First-principles data

[SevenNet-l3i5 (machine-learned potential)] CuPPt5 [P4/mmm]: formation energy = -0.26 eV per atom
[r²SCAN] AlHfMgO6Sc [R3]: average electron effective mass = 1.97 mₑ
[PBEsol] ordered MgSn0.5Si0.5N2 [Ama2]: average electron effective mass = 0.21 mₑ
[LAK] Bi2OPb5Se [P4/mmm], same cell size and shape as Ba5Bi2OSe: calculated VBM–CBM gap = 0.00 eV
[LDA] Ge2Ni2Np [P4/mmm]: net spin moment = 0.01 Bohr magnetons per atom
[PBEsol+DMFT] PdSc2Zr [P4/mmm], (001) biaxial strain, ε = -1%: max. long-lived d moment (PM state) = 0.021 μB, highest instantaneous on-site magnetic moment of the d electrons = 0.739 μB, quasiparticle mass renormalization = 1.001
[r2SCANh] trirutile O6Ta2V (remark: not the ground state): maximum spin magnetic moment on a single atom = 2.508 μB, median energy of optical excitations = 6.172 eV
[PBEsol+DMFT] CoIn6 [P4/mmm]: max. long-lived d moment (PM state) = 0.328 μB, highest instantaneous on-site magnetic moment of the d electrons = 1.428 μB, quasiparticle mass renormalization = 1.293
[r²SCAN] vanadium aluminum carbide MAX phase [P63/mmc], (11-20) biaxial strain, ε = -0.8%: cell parameter a = 2.872 Å, lattice parameter c = 13.01 Å, D_calc = 5.001 g/cm3, ⟨d_NN⟩ = 2.177 Å, shortest V–X distance (X in the first shell) = 2.002 Å, longest center-to-vertex distance in the V coordination polyhedron = 2.012 Å; vs experimental value: unstrained V2AlC (MAX phase, P63/mmc): a = 2.91, c = 13.1 Å (single crystal); unstrained V2AlC (P63/mmc): density 4.81 g/cm³ (polycrystal)
[PBEsol] W3Mo3Pt2 [P-4m2], -2.4% biaxial strain in the (001) plane: DOS near E_F (about ±0.2 eV) = 0.789 states/eV per atom, E_strained − E_unstrained = 18.38 meV per atom, mean biaxial stress (tension positive) = -8.172 GPa
[LDA] cubic rubidium hexaiodotellurate: calculated VBM–CBM gap = 0.87 eV; vs experimental value: Rb2TeI6 (P4/mnc): optical gap 1.46 eV (300 K, diffuse reflectance)
[PBEsol] Li3AgI4 [Amm2]: average volume per atom = 32.1 A^3/atom
[PET-OMat-S (machine-learned potential)] Lu2BiO2 [I4/mmm], at 4 GPa: average volume per atom = 18.2 A^3/atom
[r2SCAN+D3(BJ)] C18H14O2Se2 [P-1] (remark: doubtful): hole eff. mass (directional harmonic avg.) = 1.492 mₑ
[WC] Fe4Ni5 [I4/mmm]: DOS near E_F (about ±0.2 eV) = 1.043 states/eV per atom, spin polarization around the Fermi energy = -70.76 %, maximum spin magnetic moment on a single atom = 2.701 μB
[HISS] Cd2MnN4P [Amm2], same cell size and shape as Zn2MnPN4: calculated VBM–CBM gap = 2.05 eV
[PBEsol] As2Ba3OZn [P4/mmm]: average electron effective mass = 0.40 mₑ
[PET-MAD-S 1.6 (machine-learned potential)] HgMgZr [P4/nmm], same cell size and shape as MgZrZn (remark: doubtful: it relaxed to a cell whose proportions differ from the given one's by over 8%): bulk modulus K = 98 GPa
[PBEsol+DMFT] Fe3C [P6322], -1.5% biaxial strain in the (0001) plane: calculated VBM–CBM gap = 0.00 eV; vs experimental value: unstrained Fe3C (Pnma): band gap 0 eV (a metal, no gap)
[PBEsol] ErPdAs [F-43m]: net spin moment = 0.92 Bohr magnetons per atom
[rev-vdW-DF2] Sb4Te7Zn [P-3m1]: formation energy = -0.14 eV per atom
[HSE06] D019 Fe3Ga [P63/mmc], spins parallel: calculated VBM–CBM gap = 0.00 eV
[DD-r2SCANH] Ba4BiO8Y [Cmmm], same cell size and shape as Ba4YSbO8: calculated VBM–CBM gap = 4.50 eV
[r²SCAN] Co4TaTi5 [P4/mmm] (remark: doubtful: the cells may be in different spin or electronic states, so their differences needn't come from the stated change): average volume per atom = 13.8 A^3/atom
[PBEsol] PdS (palladium sulfide) [P63/mmc], (0001) biaxial strain, ε = -1%: lowest optical phonon frequency at Γ (imaginary shown as negative) = 94.40 1/cm
[WC] MoPd2 [I4/mmm]: DOS near E_F (about ±0.4 eV) = 0.752 states/eV per atom
[PBEsol] O2Rb5RhTe [P4/mmm] (remark: doubtful): hole eff. mass (directional harmonic avg.) = 3.356 mₑ
[PBEsol] AuZn2Ga [P4/mmm]: lowest optical phonon frequency at Γ (imaginary shown as negative) = 68.15 1/cm, reflectance at 589 nm = 74.18 %, real part of the complex refractive index at 589 nm = 2.740, 589 nm extinction coefficient = 5.334, 193 nm extinction coefficient = 1.792
[HSE06] ordered MnCl0.5I2.5 [Amm2]: net spin moment = 1.00 Bohr magnetons per atom
[r2SCAN0] CuInTe2 (copper indium telluride) [I-42d], [001] axis strained by -2.25%, remaining dimensions unchanged: calculated VBM–CBM gap = 1.91 eV; vs experimental value: CuInTe2 (chalcopyrite, I-42d): band gap 0.97 eV (single crystal, 1.1e+17 carriers per cm³, 300 K, n-type, annealed in In, optical absorption)
[HSE12s] Se2Te [P21]: calculated direct gap E_g,dir = 1.688 eV
[r²SCAN] Cu2HgSSnTe3 [Cm], +3% strain applied along the [010] axis: average volume per atom = 28.2 A^3/atom